When Rh2PtNi (P3m1) is calculated with DFT (PBEsol), the average volume per atom is 13.3 Å³ per atom. We ran rev-vdW-DF2 on ordered Mg₀.₇₅Zn₀.₂₅ (Pm3̄m) and found that its average volume per atom is 20.7 Å³ per atom. When Sr2LaMn3O9 (C2/m) is calculated with PBE+U, the average volume per atom is 11.8 Å³ per atom. We ran DFT (PBEsol) on Co₆PtNi (P6̄m2) and found that its average volume per atom is 11.0 Å³ per atom. When SnSi₂O₆ (C2/c) (biaxially strained by -1% in the (100) plane) is calculated with DFT (PBEsol), the average volume per atom is 12.1 Å³ per atom. When AgGa₂ (P4/mmm) is calculated with DFT (PBEsol), the average volume per atom is 17.6 Å³ per atom. When LiCu₂P₂ (I4/mmm) is calculated with PBE+D3(BJ), the average volume per atom is 13.9 Å³ per atom. In the lab, it shows a volume of 14.43 Å³/atom (diffraction). When As₃N₅ (Imm2) is calculated with DFT (PBEsol), the average volume per atom is 11.4 Å³ per atom. We ran WC on rock-salt CaTe (Fm-3m) (+2% uniaxial strain along [001]) and found that its average volume per atom is 31.7 Å³ per atom. In the lab, unstrained CaTe (Fm-3m) shows a volume of 31.93 Å³/atom (diffraction). We ran SevenNet-0 (machine-learned potential) on Ba₂TiSnO₆ (P4/mmm) (ε_[100] = -0.75%, uniaxial) and found that its average volume per atom is 13.8 Å³ per atom. When PdCu₇In₄ (P3̄m1) is calculated with PET-OMat-S (machine-learned potential), the average volume per atom is 15.4 Å³ per atom. We ran vdW-DF2 on Hg₃S₂Se (P3m1) (at p = 4 GPa) and found that its average volume per atom is 28.4 Å³ per atom. We ran PET-MAD-S 1.6 (machine-learned potential) on Pb₃Sn₂Se₂Te₃ (I4mm) (ε_[110] = +3%, uniaxial) and found that its average volume per atom is 33.2 Å³ per atom. When AlN (biaxially strained by -1.5% in the (112̄0) plane) is calculated with rSCAN, the average volume per atom is 10.1 Å³ per atom. Experimentally, unstrained AlN (P63mc) has a volume of 10.43 Å³/atom (diffraction). We ran SevenNet-0 (machine-learned potential) on TiSn₃S₇Te (R3m) and found that its average volume per atom is 24.2 Å³ per atom. When Pb₃SnTi₂O₉ (Cmmm) is calculated with DFT-LDA, the average volume per atom is 12.3 Å³ per atom.